First-principles data

## ordered MnSe0.5Te0.5 [P-4m2]
DFT (PBE) results
remark: not the ground state
volume: 29.2 Å3/atom

## CrZrN2 [P4/mmm]
PET-OMat-S (machine-learned potential) results
ΔE_f: -1.06 eV/atom

## In2CS [R3m]
DFT (PBE) results
lowest zone-center optical phonon frequency (negative if imaginary): 66.92 cm-1

## Ba2SrTi3O9 [Cm]
rigid-ion Morse (force field) results
remark: doubtful
volume: 12.6 Å3/atom

## Tl2BiSbTe4 [C2/m]
DFT (PBE) results
remark: doubtful: the gap is so narrow that the bands may be inverted
CBM effective mass: 0.10 mₑ

## Zr2Al3C4 [P6_3/mmc], +1% biaxial strain in the (11-20) plane
SevenNet-l3i5 (machine-learned potential) results
energy relative to the unstrained structure: 2.727 meV per atom
average in-plane stress (σ_xx + σ_yy)/2 (tensile > 0): 3.554 GPa

## ordered AlSe0.5S0.5, ultrathin sheet
MACE-MPA-0 (machine-learned potential) results
lowest zone-center optical phonon frequency (negative if imaginary): 70.99 cm-1

## L10 PtZn [P4/mmm]
DFT (PBEsol) results
theoretical density: 15.49 g cm⁻³
avg. NN distance r_NN: 2.651 Å
unit-cell parameter a: 2.843 Å
lattice constant c: 3.456 Å
mean Pt-site bond distance (CN = 12): 2.715 Å
observed: a = 2.864, c = 3.51 Å (diffraction)